Computed values

In1 Li1 Pt1 Ti1 in F-43m, no. 216, temperature: 600, carriers: holes, doping: 19 | r²SCAN's bands with HSE06's correction to the gap (with spin-orbit coupling) | theoretical band-gap energy (incl. SOC): 1.33 eV
Ca9 I8 O16 Si4 Sn3 in P1, no. 1 | HSE | theoretical band-gap energy (incl. SOC): 4.29 eV
Hg1 S1 in Pnma, no. 62, temperature: 900, carriers: electrons, doping: 19 | r²SCAN's bands with HSE06's correction to the gap (with spin-orbit coupling) | theoretical band-gap energy (incl. SOC): 2.34 eV; vs expt.: Hg1 S1 (phase not stated): band gap = 2.0 eV (pigment vermilion)
Ba6 O11 Pd1 Ti2 in Immm, no. 71 | HSE | theoretical band-gap energy (incl. SOC): 3.52 eV
Au3 Cr11 O18 in P-1, no. 2 | r²SCAN+U | theoretical band-gap energy (incl. SOC): 0.62 eV
Ca2Hg2Ti3GeO12 in P21/c | r²SCANh | theoretical band-gap energy (incl. SOC): 3.48 eV | ρ_calc: 6.75 g/cm³ | energy relative to competing phases: 50 meV per atom
Ba6 In1 O32 Y17 in Pm, no. 6 | HSE | theoretical band-gap energy (incl. SOC): 2.73 eV
Ca3 Hg1 O12 Ti4 in P21/m, no. 11 | r²SCANh | theoretical band-gap energy (incl. SOC): 3.53 eV | ρ_calc: 5.26 g/cm³ | energy relative to competing phases: 18 meV per atom
In1 Mg3 S6 Sb5 Se6 in Cm, no. 8 | r²SCANh | theoretical band-gap energy (incl. SOC): 1.98 eV | ρ_calc: 4.20 g/cm³ | energy relative to competing phases: 41 meV per atom
chalcopyrite BeGeN2, temperature: 300, bands: hse06, carriers: holes, doping: 19 | derived from HSE06 and from r²SCAN's bands fitted to HSE06's (with spin-orbit coupling) | theoretical band-gap energy (incl. SOC): 4.45 eV; vs expt.: BeGeN2 (Pmc21): band gap = 4.9 eV (powder, diffuse reflectance)
ordered W0.5Mo0.5I2 in Cmc21, no. 36, temperature: 600, carriers: holes, doping: 19 | r²SCAN's bands with HSE06's correction to the gap (with spin-orbit coupling) | theoretical band-gap energy (incl. SOC): 2.54 eV
Ag7 Hg1 Nb7 O24 Zr1 in R3, no. 146 | r²SCANh | theoretical band-gap energy (incl. SOC): 3.04 eV | ρ_calc: 7.02 g/cm³ | energy relative to competing phases: 25 meV per atom
O16 Sn7 Zr1 in P2/m, no. 10 | HSE | theoretical band-gap energy (incl. SOC): 3.13 eV | ρ_calc: 6.73 g/cm³ | energy relative to competing phases: 9 meV per atom
ordered Ba0.75Sr0.25ZrO3 in P42/nmc, no. 137 | HSE | theoretical band-gap energy (incl. SOC): 4.84 eV